Formula, System, Functional, Calculated band gap [eV], experiment
rutile GeO2, "(100)-oriented surface, 4.4 Å thick", LDA, 2.51, "bulk GeO2 (rutile, P42/mnm): band gap = 4.6 eV (single crystal, spectroscopic ellipsometry)"